* Ni2SrGe2 [I4/mmm, no. 139]: PBEsol density 6.722 g/cm³, mean nearest-neighbor separation 2.528 Å, lattice parameter a 4.118 Å, c-axis length 10.20 Å, average distance from the Sr site to its 16 nearest neighbors 3.259 Å; vs lab value: a = 4.181, c = 10.251 Å (powder XRD)
* Pd2Si5GeP4 [P1], -1.5% uniaxial strain along [010]: HSE06 theoretical minimum direct energy gap 1.282 eV, ΔE vs. the undeformed cell 2.354 meV per atom, σ (uniaxial, tension positive) -2.883 GPa